We ran r²SCAN on GeO6Sr2Ti (Fm-3m, no. 225) and found that its binding energy of a hydrogen-like donor is 71.86 meV, its orbital radius of a hydrogen-like donor is 2.8 Å and its static permittivity that screens a point charge is 36.1. We ran r²SCAN on K2LaO10Sb3 (P23, no. 195) and found that its shear modulus is 57 GPa and its Young's modulus is 145 GPa. We ran r²SCAN on BaGe12Pt4 (Im-3, no. 204) (spin-restricted) and found that its calculated band gap is 0.00 eV. In the lab, BaGe12Pt4 (Im-3) shows a band gap of 0 eV (a metal, no gap). We ran r2SCAN+U on MoNi2O6 (Pbcn, no. 60) and found that its shear modulus is 97 GPa and its Young's modulus is 250 GPa. We ran r²SCAN on Gd2GeO5 (P2_1/c, no. 14) and found that its calculated band gap is 4.52 eV. When N3Nb2 (Pnma, no. 62) is calculated with LDA, the shear modulus is 175 GPa and the Young's modulus is 450 GPa. When In2PRh3 (P4_132, no. 213) is calculated with GGA-PBEsol, the bulk modulus is 182 GPa. When AlCu3Te3 (Pnma, no. 62) is calculated with r²SCAN, the volume is 24.7 Å³ per atom.